{"formula": "MnNi6AlH", "sg": "P4mm", "xc": "r2SCAN", "formation energy [eV/atom]": -0.3}
{"formula": "InLu3O6", "sg": "#148", "xc": "r2SCAN", "volume [Å³/atom]": 14}
{"formula": "MnBr2", "sg": "#164", "xc": "r2SCAN", "volume [Å³/atom]": 28}
{"formula": "BaK4S3", "sg": "#166", "xc": "r2SCAN", "formation energy [eV/atom]": -1.5}
{"formula": "LaCuBi2", "sg": "P4/nmm", "xc": "r2SCAN", "density [g/cm³]": 9.57, "energy above competing phases [meV/atom]": 22, "cohesive energy [eV/atom]": 3.73, "states at Fermi level [per eV per atom]": 0.30}
{"formula": "CaFeF6", "sg": "P21", "xc": "r²SCAN+U", "remark": "the magnetic order is undecided", "largest atomic moment [μB]": 3.27, "magnetisation [T]": 0.45, "lead of parallel spins over the best other order [meV per magnetic atom]": 0.0}
{"formula": "NiCoF6", "sg": "R-3", "case": "start: HSE06", "xc": "G0W0 from HSE06", "band gap by G0W0 from HSE06 [eV]": 2.92, "least direct gap within one spin by G0W0 from HSE06 [eV]": 2.97, "splitting of the conduction edge between the spins by G0W0 from HSE06 [eV]": 0.52, "splitting of the valence edge between the spins by G0W0 from HSE06 [eV]": 0.66}
{"formula": "Hg3Li2S4", "sg": "#8", "xc": "HSE06", "calculated least direct gap [eV]": 1.84}
{"formula": "Ni2CsSe3", "sg": "#166", "xc": "r²SCAN+rVV10", "magnetic moment [μB/atom]": 0.0}
{"formula": "manganite (MnO2H)", "xc": "r2SCAN", "spin polarisation of a current along its best direction [%]": 0.0, "largest altermagnetic splitting [eV]": 0.00, "mean altermagnetic splitting [eV]": 0.000, "lead of the best altermagnetic order over the best other [meV per magnetic atom]": -47.3}
{"formula": "HfHgCu2Te4", "sg": "#111", "xc": "r²SCAN+rVV10", "density [g/cm³]": 7.31, "cohesive energy [eV/atom]": 3.64}
{"formula": "Pt17Gd2", "sg": "#166", "xc": "PBE", "density [g/cm³]": 18.11, "energy above competing phases [meV/atom]": 49, "cohesive energy [eV/atom]": 5.73, "states at Fermi level [per eV per atom]": 0.87}
{"formula": "NiKSbO4", "sg": "#8", "xc": "r2SCAN", "density [g/cm³]": 4.67, "energy above competing phases [meV/atom]": 37, "cohesive energy [eV/atom]": 4.35}
{"formula": "stannite ZnCu2SiSe4", "measured": "ZnCu2SiSe4 (Pmn21): band gap = 2.35 eV (roughly, a direct gap, at room temperature, by electrolyte electroreflectance, on a single crystal)", "xc": "HSE06+D3", "calculated band gap [eV]": 1.8}
{"formula": "CeP", "sg": "#225", "measured": "density = 5.56 g/cm³ (X-ray)", "xc": "r2SCAN", "density [g/cm³]": 5.46, "energy above competing phases [meV/atom]": -293, "cohesive energy [eV/atom]": 5.45, "states at Fermi level [per eV per atom]": 1.12}
{"formula": "WSeS", "sg": "#160", "xc": "vdW-DF-cx", "exfoliation energy [meV/Å²]": 24.9}
{"formula": "Ag2GeS3", "sg": "#36", "measured": "optical gap = 2.04 eV (extrapolated as for an indirect gap, at an unstated temperature, by diffuse reflectance, on a polycrystalline sample)", "xc": "DD-r²SCANH with spin-orbit coupling", "calculated band gap [eV]": 1.8}
{"formula": "IrOsB2", "sg": "#187", "xc": "r2SCAN", "density [g/cm³]": 15.98, "energy above competing phases [meV/atom]": 34, "cohesive energy [eV/atom]": 7.13, "states at Fermi level [per eV per atom]": 0.33}
{"formula": "NaB3O5", "sg": "C2", "measured": "Na2B6O10 (phase not stated): formation enthalpy = -4580.6 kJ/mol", "xc": "HSE06", "formation energy [eV/atom]": -2.4}
{"formula": "CsAlTi2O6", "sg": "R3m", "xc": "r2SCAN", "density [g/cm³]": 4.18, "energy above competing phases [meV/atom]": 83, "cohesive energy [eV/atom]": 6.14}
{"formula": "WMg2Te2Cl4", "sg": "#160", "xc": "DD-r²SCANH with spin-orbit coupling", "calculated band gap [eV]": 1.2}
{"formula": "NiHf5TmGe2", "sg": "#38", "xc": "r2SCAN", "remark": "4f moments left out", "largest atomic moment [μB]": 0.13, "magnetisation [T]": 0.08, "size of the spin polarisation at Fermi level [%]": 23, "lead of parallel spins over the best other order [meV per magnetic atom]": 6}
{"formula": "AuAgCl4", "sg": "#15", "xc": "HSE06", "calculated band gap [eV]": 2.1}
{"formula": "SnZrN2", "sg": "#160", "xc": "r2SCAN", "density [g/cm³]": 5.93, "energy above competing phases [meV/atom]": 352}
{"formula": "FeMoO4", "sg": "Cmcm", "xc": "r²SCAN+U", "lesser of the donor's d share of the valence edge and the acceptor's d share of the conduction edge [%]": 52}
{"formula": "Co3Ni11Na3O28", "sg": "#1", "xc": "r²SCAN+rVV10", "shear modulus [GPa]": 39, "Young's modulus [GPa]": 98}
{"formula": "Ba2VWO6", "sg": "P4/mmm", "xc": "r²SCAN+U", "density [g/cm³]": 7.61, "energy above competing phases [meV/atom]": 42}
{"formula": "Ru2KAs2", "sg": "#139", "xc": "r2SCAN", "density [g/cm³]": 6.02, "cohesive energy [eV/atom]": 4.32, "states at Fermi level [per eV per atom]": 0.49}
{"formula": "PtBa3", "sg": "#148", "xc": "HSE06", "formation energy [eV/atom]": -0.6}
{"formula": "Hg3PdRb", "sg": "#194", "xc": "r²SCAN+rVV10", "volume [Å³/atom]": 26}
{"formula": "PtHgCl6", "sg": "#146", "xc": "r²SCAN+rVV10", "density [g/cm³]": 5.05, "cohesive energy [eV/atom]": 2.61}
{"formula": "LaCuGeSe4", "sg": "I-4", "xc": "r²SCAN+rVV10", "shear modulus [GPa]": 21.3, "Young's modulus [GPa]": 56}